With PET-MAD-S 1.6 (machine-learned potential), we obtain for MoTaN2 (P-6m2, no. 187) (remark: without LO-TO splitting) a top optical phonon of 654 cm-1.

Calculations on ordered W0.5Mo0.5Se2 (P-6m2, no. 187) ((0001) plane strained biaxially by -1.5%) with GFN1-xTB (tight binding) (remark: without LO-TO splitting) yield a top optical phonon of 311 cm-1.

With LDA, we obtain for ordered Mg0.5Cd0.5Se (R3m, no. 160) (in the unit cell of MgZnSe2) (remark: without LO-TO splitting) a top optical phonon of 345 cm-1.

Calculations on tetragonal WSi2 ((100) plane strained biaxially by -0.75%) with PBE (remark: without LO-TO splitting) yield a top optical phonon of 448 cm-1. In experiments on WSi2 (I4/mmm), the highest zone-centre phonon is 450 cm⁻¹ (film, Raman scattering).